DFT results

compound, space group, lab value, functional, volume [Å³/atom]
Ca7V3N9, P21, -, DFT-r2SCAN, 14.3
Ba5P4, Cmce, Ba5P4 (Pnma): volume = 32.10 Å³/atom (diffraction), r2SCAN+rVV10, 32.3
Cu2BeSnTe4, I-42m, -, DFT-r2SCAN, 27.0
LaMn3Fe4O12, Im-3, -, r2SCAN+U, 10.5